At the GGA-PBEsol level, ordered CdS0.4Se0.2Te0.4 [R3m] shows a polycrystalline shear modulus in the Voigt-Reuss-Hill approximation of 14.74 GPa, a Young's modulus (Voigt–Reuss–Hill average) of 40.22 GPa, a C11 of 73.30 GPa, a C12 of 38.72 GPa, a C13 of 35.03 GPa and a C33 of 80.57 GPa.

At the GFN1-xTB (tight binding) level, zinc-blende SiGe [F-43m] shows a polycrystalline shear modulus in the Voigt-Reuss-Hill approximation of 39.00 GPa, a Young's modulus (Voigt–Reuss–Hill average) of 99.96 GPa, a C11 of 114.2 GPa, a C12 of 57.36 GPa, a C44 of 48.20 GPa and a polycrystalline Poisson's ratio ν (Hill average) of 0.282.

According to PW91, YAlIn2N4 [Cmmm] has a polycrystalline shear modulus in the Voigt-Reuss-Hill approximation of 89.66 GPa, a Young's modulus (Voigt–Reuss–Hill average) of 227.8 GPa, a max. Γ phonon freq. (computed cell) of 573.8 1/cm, a mixing enthalpy with respect to Cmmm YAl3N4 and Cmmm YIn3N4 of 45.72 meV atom⁻¹, a polycrystalline Poisson's ratio ν (Hill average) of 0.270 and a longitudinal wave velocity of the polycrystalline aggregate of 6.534 km s⁻¹.

According to PET-MAD-S 1.6+D3(BJ) (machine-learned potential), BiSbSeTe2 [C2/m] has a polycrystalline shear modulus in the Voigt-Reuss-Hill approximation of 19.88 GPa and a Young's modulus (Voigt–Reuss–Hill average) of 50.09 GPa.

At the WC level, PbSb2O6-type SrSb2O6 [P-31m] shows a polycrystalline shear modulus in the Voigt-Reuss-Hill approximation of 44.46 GPa, a Young's modulus (Voigt–Reuss–Hill average) of 115.9 GPa, a C11 of 214.4 GPa, a C12 of 108.2 GPa, a C13 of 55.67 GPa and a C33 of 103.3 GPa.

According to PET-MAD-S 1.6 (machine-learned potential), HfTiSiGe [Pm] has a polycrystalline shear modulus in the Voigt-Reuss-Hill approximation of 80.35 GPa, a Young's modulus (Voigt–Reuss–Hill average) of 199.8 GPa and a polycrystalline Poisson's ratio ν (Hill average) of 0.243.

At the GGA-PBE level, ordered In0.6Ga0.4As [Cm] (remark: doubtful) shows a polycrystalline shear modulus in the Voigt-Reuss-Hill approximation of 29.58 GPa, a Young's modulus (Voigt–Reuss–Hill average) of 74.69 GPa, a polycrystalline Poisson's ratio ν (Hill average) of 0.263, an estimated Vickers hardness (empirical correlation) of 4.466 GPa, a longitudinal wave velocity of the polycrystalline aggregate of 4.184 km s⁻¹ and an aggregate shear-wave velocity VS of 2.374 km s⁻¹.

At the Stillinger-Weber (force field) level, ordered CdS0.4Se0.4Te0.2 [I-4m2] shows a polycrystalline shear modulus in the Voigt-Reuss-Hill approximation of 30.67 GPa, a Young's modulus (Voigt–Reuss–Hill average) of 77.17 GPa, a C11 of 92.90 GPa, a C12 of 27.31 GPa, a C13 of 37.45 GPa and a C33 of 88.36 GPa.

In the lab, MgSiO3 (Pbca) shows a Poisson's ratio of 0.215 (295 K, Voigt-Reuss-Hill average of measured elastic constants). In the lab, MgSiO3 (perovskite, Pnma) shows a shear modulus of 184 GPa (isotropic aggregate value), a longitudinal speed of sound of 10.7 km/s (300 K) and a transverse speed of sound of 6.69 km/s (298 K). In the lab, MgSiO3 (phase not stated) shows a Young's modulus of 90 GPa (ceramic). At the MACE-MPA-0 (machine-learned potential) level, MgSiO3 [C2/m] shows a polycrystalline shear modulus in the Voigt-Reuss-Hill approximation of 80.39 GPa, a Young's modulus (Voigt–Reuss–Hill average) of 198.2 GPa, a max. Γ phonon freq. (computed cell) of 994.7 1/cm, a polycrystalline Poisson's ratio ν (Hill average) of 0.233, a longitudinal wave velocity of the polycrystalline aggregate of 8.493 km s⁻¹ and an aggregate shear-wave velocity VS of 5.013 km s⁻¹.

At the GGA-PBEsol level, Hf2CoCuGe2 [R3m] shows a polycrystalline shear modulus in the Voigt-Reuss-Hill approximation of 82.21 GPa, a Young's modulus (Voigt–Reuss–Hill average) of 208.3 GPa, a C11 of 262.3 GPa, a C12 of 94.05 GPa and a C13 of 93.15 GPa.

At the optB88-vdW level, SnSb2S2Te2 [R3m] shows a polycrystalline shear modulus in the Voigt-Reuss-Hill approximation of 19.17 GPa, a Young's modulus (Voigt–Reuss–Hill average) of 48.53 GPa, a C11 of 78.49 GPa, a C12 of 24.36 GPa, a C13 of 22.96 GPa and a C33 of 36.18 GPa.

According to PET-MAD-S 1.6 (machine-learned potential), W3Ge2Si4 [C2/m] has a polycrystalline shear modulus in the Voigt-Reuss-Hill approximation of 158.7 GPa and a Young's modulus (Voigt–Reuss–Hill average) of 372.3 GPa.

According to GFN1-xTB (tight binding), Ti5NbN6 [P-3m1] has a polycrystalline shear modulus in the Voigt-Reuss-Hill approximation of 114.8 GPa, a Young's modulus (Voigt–Reuss–Hill average) of 296.6 GPa, a C11 of 409.5 GPa, a C12 of 159.9 GPa, a C13 of 157.1 GPa and a C33 of 369.5 GPa.

At the GGA-PBE level, Y4Bi3Sb [Pm-3m] shows a polycrystalline shear modulus in the Voigt-Reuss-Hill approximation of 32.70 GPa, a Young's modulus (Voigt–Reuss–Hill average) of 82.04 GPa, a max. Γ phonon freq. (computed cell) of 147.6 1/cm, a mixing enthalpy with respect to Fm-3m YBi and Fm-3m YSb of 3.682 meV atom⁻¹, a polycrystalline Poisson's ratio ν (Hill average) of 0.255 and a longitudinal wave velocity of the polycrystalline aggregate of 3.679 km s⁻¹.

At the GGA-PBE level, ordered CdSe0.75S0.25 [P-43m] shows a polycrystalline shear modulus in the Voigt-Reuss-Hill approximation of 14.79 GPa, a Young's modulus (Voigt–Reuss–Hill average) of 40.33 GPa, a mixing enthalpy with respect to F-43m CdSe and F-43m CdS of 4.007 meV atom⁻¹, a polycrystalline Poisson's ratio ν (Hill average) of 0.363, a longitudinal wave velocity of the polycrystalline aggregate of 3.657 km s⁻¹ and an aggregate shear-wave velocity VS of 1.695 km s⁻¹.

According to SevenNet-l3i5 (machine-learned potential), GaAl2As3 [Immm] has a polycrystalline shear modulus in the Voigt-Reuss-Hill approximation of 27.14 GPa, a Young's modulus (Voigt–Reuss–Hill average) of 72.84 GPa and a polycrystalline Poisson's ratio ν (Hill average) of 0.342.